Calculated properties

r²SCAN gives Fe₄AlGeO₈ (R3) a maximum on-site magnetic moment of 3.62 μB, a saturation magnetic polarisation Js of 1.38 T and a ferromagnetic stabilization energy relative to the lowest competing magnetic order of 5 meV per magnetic atom. r²SCAN gives Mg₃Zn₂O₅ (Cmc2₁) a theoretical density of 3.99 g/cm³, a decomposition energy ΔEd (compound minus competing phases) of 64 meV/atom and an atomisation energy per atom of 4.60 eV per atom. r2SCAN+rVV10 gives Cu₂Ge₂MoTe₅ (P312) a magnetization M of 0.00 μ_B/atom. HSE06+D3 predicts that (CH₆N₃)(H₂AsO₄) (P2₁/c) has a calculated direct band gap of 5.85 eV, a theoretical density of 2.12 g/cm³ and a decomposition energy ΔEd (compound minus competing phases) of 73 meV/atom. HSE06 gives Cd₃IrO₆ (P2/c) a calculated direct band gap of 1.65 eV. PBEsol+DMFT at 600 K with a fixed double counting gives Mn₂GeC (P6₃/mmc) (double counting: fixed, bands: pbesol, kelvin: 600) a DMFT magnetic-ion character of the band-edge states (lesser of the two edge values, 0 if there is no gap or a broad band defines it) of 0.00 %. r²SCAN gives RaSnWO₆ (P2₁/c) a ΔEf of -2.45 eV per atom. r²SCAN predicts that Mg₅Fe₂O₈ (P3̄m1) has a bulk modulus of 100 GPa. r²SCAN gives HfRu5Cu2 (Pma2) (remark: the magnetic order is undecided) a maximum on-site magnetic moment of 0.27 μB, a saturation magnetic polarisation Js of 0.01 T, a magnitude of the spin polarisation P at the Fermi energy of 2 % and a ferromagnetic stabilization energy relative to the lowest competing magnetic order of 2 meV per magnetic atom. r²SCAN gives NbFe₂ (Fd3̄m) a calculated electronic band gap of 0.00 eV. r²SCAN gives Hf₃PtC₂ (C2/m) a ΔEf of -1.05 eV per atom. r²SCAN predicts that Na₂V₃O₇ (C2/m) has a cell volume per atom of 10.1 Å3/atom. As measured, Na2V3O7 (P31c) has a volume of 13.60 Å³/atom (diffraction). r²SCAN predicts that In₂W₃N₆ (P6₃/mcm) (no spin) has a ΔEf of -0.34 eV per atom. r²SCAN gives Sr₃SnOSe₄ (Immm) a ΔEf of -1.84 eV per atom. r2SCAN+U gives V4SiO9 (Pc) a maximum on-site magnetic moment of 1.38 μB, a saturation magnetic polarisation Js of 0.00 T and a ferromagnetic stabilization energy relative to the lowest competing magnetic order of -21 meV per magnetic atom. r2SCAN+rVV10 predicts that BiAl₃Te₃ (R3̄m) has a cell volume per atom of 32.3 Å3/atom.